Calculated properties

La9Rh2Te7 (Immm) by r²SCAN+rVV10 -> modulus of rigidity (G) 27 GPa, modulus of elasticity 70 GPa
Al3N6Nd8 (P-3m1), neutral Al vacancy (VAl), aluminum-rich environment by DFT (r2SCAN) -> formation energy E_f 1.03 eV
Li2Mg3P4Sn (I-42m), spin-paired calculation by DFT (r2SCAN) -> density 2.60 g/cm³, cohesive energy (E_coh) 3.19 eV/atom
CoRuSc2 (Fm-3m), (311) facet by DFT (r2SCAN) -> surface energy 1.88 J m-2
AsHoOZn (R-3m) by hybrid DFT (HSE06) (remark: 4f moments left out) -> magnetization M 0.00 μB/atom
As7Be8GaGdNa7O32 (C2) by hybrid DFT (HSE06) -> computed band gap Eg 5.22 eV
Ba5Ge12Mg19 (P-62m), elements: metals by DFT (r2SCAN) -> lowest E_f (antisite pair) 1.74 eV
BaBiO6Sb (P312) by DFT (r2SCAN) -> density 6.25 g/cm³, decomposition energy (negative if stable) 4 meV per atom, cohesive energy (E_coh) 4.44 eV/atom
Ta2W15In2Sb (Amm2) by DFT (r2SCAN) -> magnetization M 0.00 μB/atom
ordered Li2Hg0.5Cd1.5S3 (P4_2cm) by r²SCAN+rVV10 -> density 4.28 g/cm³, decomposition energy (negative if stable) 43 meV per atom, cohesive energy (E_coh) 3.10 eV/atom
GeS2 (germanium(IV) sulfide) (P4_2/nmc) by r²SCAN+rVV10 -> E_form -0.37 eV/atom; vs observed: GeS2 (P21/c): formation enthalpy -125 kJ/mol (at 298 K, by fluorine bomb calorimetry)
Pt3W (P-3m1) by DFT (PBEsol) -> density 21.06 g/cm³, decomposition energy (negative if stable) 149 meV per atom, density of states at the Fermi level 0.89 per eV per atom
ZnIn2SnN4 (Pmn21) by hybrid DFT (HSE06) -> computed band gap Eg 1.02 eV
SbSn2Y3Zr2 (P4/nmm), (001) facet by DFT (r2SCAN) -> surface energy 0.60 J m-2
BCaO4Sc (Pnma) by PBEsol, at the ground state's structure -> estimated energy separation from the Ce³⁺ 5d state to the conduction band minimum 0.44 eV
Pd2V (Immm) by DFT (r2SCAN) -> cell volume per atom 14.5 Å3/atom; vs observed: volume 14.18 Å³/atom (diffraction)
K2MgSe2 (Ibam) by the study of doping limits (r²SCAN+rVV10, against HSE06's band edges) -> EF − EV at the p-type doping limit 0.06 eV, n-type pinning energy below the CBM -0.15 eV
As2Ge2PtSi3 (P-1), (011) facet by r²SCAN+rVV10 -> surface energy 1.14 J m-2
AgAlBLiS4 (I-4), P at the S position (PS) by r²SCAN, against HSE06's band edges -> donor transition level below the conduction band minimum 2.92 eV, acceptor ionization energy ΔEA from the valence band edge 1.31 eV, distance of the deepest charge transition level from the closer band edge 1.31 eV, photon energy at the acceptor emission maximum 1.79 eV, classical barrier for nonradiative carrier capture 3.12 eV
C3Nb4 (C2/c), (24-1) facet by r²SCAN+rVV10 -> WF 3.80 eV
ordered CdSe0.75S0.25 (I-42m) by hybrid DFT (HSE06) -> computed band gap Eg 1.61 eV
BrC4Ga3Hf6Sc2 (P-6m2) by DFT (r2SCAN) -> magnetization M 0.00 μB/atom
Ruddlesden-Popper strontium orthotitanate (I4/mmm), gap: HSE06, wavelength: 589, thickness: 500 by r²SCAN with independent particles and HSE06's gap, at long wavelengths -> long-wavelength refractive index (IPA) 2.05, Δn(ω→0) in the IPA 0.031
Nb5S8F2 (R3m) by r²SCAN+rVV10 -> cell volume per atom 19.9 Å3/atom